DFT results

## La2MgIr2 (C2/c, #15)
r2SCAN meta-GGA results
Ir–Ir nearest-neighbor distance: 2.68 Å
minimum Mg–Ir interatomic distance: 2.74 Å
minimum La–Ir interatomic distance: 2.93 Å

## NiRh4Ga3 (Pmmm, #47)
r2SCAN meta-GGA results
Ni 3d projected DOS at the Fermi level (states/eV per Ni atom): 0.76
Rh 4d projected DOS at the Fermi level (states/eV per Rh atom): 0.37
Ga 4s projected DOS at the Fermi level (states/eV per Ga atom): 0.010
Ga 4p projected DOS at the Fermi level (states/eV per Ga atom): 0.064

## InVI4 (C2/m)
r²SCAN+U+rVV10 results
density of states at the Fermi energy: 0.25 per eV per atom

## VMn3Pd12 (P4/mmm, #123)
r2SCAN meta-GGA results
number of 3d electrons per vanadium atom in filled states: 3.7
vanadium 3d band centre (filled states only, Fermi level at zero): -2.04 eV
number of 3d electrons per manganese atom in filled states: 5.4
manganese 3d band centre (filled states only, Fermi level at zero): -2.90 eV
number of 4d electrons per palladium atom in filled states: 9.3
palladium 4d band centre (filled states only, Fermi level at zero): -2.80 eV

## Sc3MgIr2 (P4/mmm, #123)
r2SCAN meta-GGA results
number of 3d electrons per scandium atom in filled states: 1.9
scandium 3d band centre (filled states only, Fermi level at zero): -2.54 eV
number of 5d electrons per iridium atom in filled states: 8.1
iridium 5d band centre (filled states only, Fermi level at zero): -3.27 eV

## CaAgSb (Pnma, #62)
r2SCAN meta-GGA results
cell volume per atom: 25.0 Å³ per atom
experiment: volume 24.75 Å³/atom (diffraction)

## Zn2MnTe3 (P3m1, #156)
r²SCAN+rVV10 results
volume scaling exponent of the magnetic moment: 0.17
modulus of hydrostatic compression: 48.5 GPa

## Mn2FeV3(PO4)6 (P1)
r²SCAN+U results
⟨V_Bader⟩(Mn): 11.5 Å³
⟨V_Bader⟩(Fe): 7.5 Å³
⟨V_Bader⟩(V): 7.1 Å³
⟨V_Bader⟩(P): 2.8 Å³
⟨V_Bader⟩(O): 15.2 Å³

## K2TaF6 (P42/mnm, #136)
r²SCAN shifted to the HSE06 gap results
calculated absorption onset energy minus bandgap: 4.61 eV
energy at which direct absorption first reaches 10 per micrometre: 8.87 eV
direct absorption coefficient at 589 nm: 0.041 per μm
maximum theoretical PV efficiency for a 0.5-micrometer-thick absorber (direct absorption only): 1.1 %

## Cs2Nb3O5Cl7 (C2/c, #15)
r²SCAN+rVV10 results
second-order elastic constant C44: 26.7 GPa
second-order elastic constant C55: 14.2 GPa
second-order elastic constant C66: 17.2 GPa
second-order elastic constant C15: 0.4 GPa
second-order elastic constant C25: -12.0 GPa
second-order elastic constant C35: -18.0 GPa

## TlMnMoF6 (P-31c, #163)
r²SCAN+U results
mh* (ab plane): 4.2 m₀
hole effective mass along c: 4.2 m₀

## calciborite (CaB2O4) (Pccn)
r2SCAN meta-GGA results
second-order elastic constant C44: 38.7 GPa
second-order elastic constant C55: 92.1 GPa
second-order elastic constant C66: 39.5 GPa

## CeInGa2I6 (R3, #146)
r²SCAN+U results
cell volume per atom: 44.1 Å³ per atom

## Rb3CeNp2S6 (C2/m, #12)
r²SCAN+rVV10 results
formation energy per atom: -2.00 eV per atom

## Rb3KTl2I6 (C2/m)
r²SCAN+rVV10 results
minimum K–I interatomic distance: 3.51 Å
minimum Tl–I interatomic distance: 3.51 Å
minimum Rb–I interatomic distance: 3.62 Å

## K3CaHg2F9 (P-3m1)
r²SCAN shifted to the HSE06 gap results
real part of the refractive index at 589 nm with the electric field perpendicular to c: 1.53
refractive index nc at 589 nm: 1.52

## WBr2Cl2 (C2/m, #12)
r²SCAN+U+rVV10 results
number of 5d electrons per tungsten atom in filled states: 4.3
number of 4p electrons per bromine atom in filled states: 5.2
occupied Br 4p band center relative to the valence band maximum: -3.14 eV
number of 3p electrons per chlorine atom in filled states: 5.4
occupied Cl 3p band center relative to the valence band maximum: -2.62 eV

## La2MgZn3Al4 (P-4m2, #115)
r2SCAN meta-GGA results
rigidity modulus: 47.3 GPa
Young's modulus: 116 GPa
Poisson's ratio: 0.23
crystal density: 4.84 g/cc
modulus of hydrostatic compression: 70.6 GPa
universal elastic anisotropy index: 0.58

## CsNaTlBr3 (P21/m, #11)
r²SCAN+rVV10 results
hole effective mass along b: 1.8 m₀
hole eff. mass (a direction): 3.9 m₀
effective hole mass along the ab-plane normal: 15 m₀

## ordered In1.5Ga3.5Sn (P2/m, #10)
r2SCAN meta-GGA results
average net Bader charge per In atom: 0.21 e
average net Bader charge per Ga atom: -0.09 e
average net Bader charge per Sn atom: -0.01 e

## FeB4 (Immm)
r2SCAN meta-GGA results
lightness (L*): 66
CIELAB a* (+ red, − green): 5
b* value: -5
CIE 1976 a,b chroma: 7

## Y2Cu2Zn (P4/mbm, #127)
r2SCAN meta-GGA results
density of states at the Fermi energy: 0.86 per eV per atom

## TaPd5P (P4/mmm, #123)
r2SCAN meta-GGA results
mean imaginary part of the interband dielectric function from 800 to 2500 nm: 32

## MnCoRhSi (F-43m, #216)
r2SCAN meta-GGA results
minimum Co–Si interatomic distance: 2.51 Å
minimum Mn–Co interatomic distance: 2.51 Å
minimum Mn–Rh interatomic distance: 2.51 Å

## Ca2Au3Ge2 (C2/m)
r2SCAN meta-GGA results
reflectance at a wavelength of 450 nm: 51 %
reflectance at a wavelength of 550 nm: 56 %
reflectance at a wavelength of 633 nm: 56 %
reflectance at a wavelength of 650 nm: 55 %

## Cs4Rb2BiSb (P-6m2, #187)
r²SCAN shifted to the HSE06 gap + SOC results
calculated absorption onset energy minus bandgap: 0.33 eV
energy at which direct absorption first reaches 10 per micrometre: 1.36 eV
direct absorption coefficient at 589 nm: 21 per μm
maximum theoretical PV efficiency for a 0.5-micrometer-thick absorber (direct absorption only): 4.9 %

## Au7Ge (Fm-3m, #225)
r2SCAN meta-GGA results
ε1 at 633 nm: -15
imaginary dielectric function ε2(633 nm): 8.4

## Cs2TlVSe4 (I-42m, #121)
r²SCAN+rVV10 results
energy above the hull (EAH): 33 meV per atom
cohesive energy per atom: 3.52 eV per atom
crystal density: 5.03 g/cc
formation energy with SOC: -1.049 eV per atom

## CdSc2S4 (Fd-3m)
r2SCAN meta-GGA results
⟨V_Bader⟩(Cd): 20.4 Å³
⟨V_Bader⟩(Sc): 10.1 Å³
⟨V_Bader⟩(S): 28.9 Å³

## Cs2KYbF6 (Fm-3m, #225)
HSE06 hybrid DFT results
calculated Eg: 6.80 eV

## CaRuP (P4/nmm, #129)
r2SCAN meta-GGA results
ħω_p (intraband, unscreened): 3.36 eV
minimum unscreened ħω_p over polarizations: 3.19 eV
lowest plasmon frequency: 17.63 eV
opaque-surface solar absorptance α_sol: 53 %
luminous transmittance of a 10 nm thick film: 33 %
width of the hyperbolic region: 0.00 eV

## TaNbAu (P21/m, #11)
r2SCAN meta-GGA results
second-order elastic constant C11: 290 GPa
second-order elastic constant C12: 132 GPa
second-order elastic constant C13: 152 GPa
second-order elastic constant C22: 300 GPa
second-order elastic constant C23: 146 GPa
second-order elastic constant C33: 309 GPa